Zr2Ta3Ir (space group P63/mmc) by PBEsol → DOS within ~0.4 eV of EF 0.758 states/eV per atom
YHf4Co5 (space group P4/mmm) by MACE-MPA-0 (machine-learned potential) (remark: without LO-TO splitting) → maximum zone-center phonon frequency (no LO-TO splitting) 182 cm⁻¹
Ge1 Ni1, (10-10) thin film, thickness ~10 Å, Ru replacing the outermost Ni atoms by PBEsol → WF 4.49 eV
Co8 Ga1 (space group I4/mmm, no. 139), (001) face, 3.5 Å thin film by PBEsol → magnetic moment 1.53 Bohr magnetons per atom
Mg5 Zn4 (space group I4/mmm, no. 139), (100) face, 8.7 Å thin film by r²SCAN+D3(BJ)-ATM → WF 3.49 eV
As1 Li1 (space group P21/c, no. 14), (001) face, 9.4 Å thin film by r2SCAN → VBM depth below vacuum 4.13 eV
Ca1 Mg1 Pd1 (space group Pnma, no. 62), (010) face, 8.6 Å thin film by r²SCAN+SOC (remark: doubtful) → DOS within ~0.2 eV of EF 0.454 states/eV per atom
C2 Sc4 Se1 Sn1 (space group P-6m2, no. 187), Sn(Se)[0] defect, 32-atom supercell by revTPSS → DOS within ~0.4 eV of EF 0.298 states/eV per atom
O2 Ti1 (space group P63/mmc, no. 194) by SevenNet-l3i5+D3(BJ) (machine-learned potential) → atomic volume 24.6 Å3/atom [expt.: O2 Ti1 (P42/mnm): volume = 10.39 Å³/atom (diffraction)]
Ni3 Zn2 Zr1 (space group P-3m1, no. 164), (10-10) face, 7.2 Å thin film by HSE06 (remark: doubtful: it includes the strain energy of another functional's geometry) → specific surface energy 1.79 J/m²
Cd2 Se1 Te2 Zn1 (space group I-4m2, no. 119), v(Zn)[0] defect, vs. pure elements, 30 atoms/cell by r2SCAN → energy of formation 2.90 eV
Au1 Sc4 Se3 (space group P2/c, no. 13), (010) face, 7.7 Å thin film by optB88-vdW (remark: doubtful: it includes the strain energy of another functional's geometry) → specific surface energy 1.47 J/m²